Computed values

EAM (force field) predicts that intermetallic Ta3Mo5 in Pmmm has a lowest optical phonon at the zone centre (negative if imaginary) of 86.10 cm⁻¹.
GGA-PBE predicts that Sr2HfZrO6 in Amm2 (at 8 GPa) has a computed smallest direct gap of 3.861 eV.
GGA-PBEsol predicts that CuRh2O4 in Fd-3m (-0.5% biaxial strain in the (001) plane) has a volume of 11 Å³ per atom. Experiment gives unstrained CuRh2O4 (I41/amd) a volume of 10.76 Å³/atom (295 K, diffraction).
GGA-PBEsol predicts that Sn2GeSiO8 in Cmmm (-0.75% [010] uniaxial strain) has a longest distance from Sn to its first shell of neighbours of 2.062 Å and a mean transverse strain of 0.066 %.
GGA-PBE predicts that cassiterite (stannic oxide) (-3% [001] uniaxial strain) has a volume of 12 Å³ per atom. As measured, unstrained SnO2 (P42/mnm) has a volume of 11.97 Å³/atom (diffraction).
r²SCAN gives Hf4Ni7Ge6 in Im-3m (+0.8% uniaxial strain along [001]) a density of states within about 0.4 eV of the Fermi level of 0.723 states/eV per atom, an energy relative to the unstrained cell of 0.413 meV/atom and a uniaxial stress, positive in tension of 1.267 GPa.
GGA-PBE gives SnPbSSe in Pmm2 (-2.25% (001) biaxial strain) a volume of 27 Å³ per atom.
PBE0@PBE predicts that GeSiO4 in Cmmm (+1.5% (001) biaxial strain) has a computed band gap of 5.1 eV.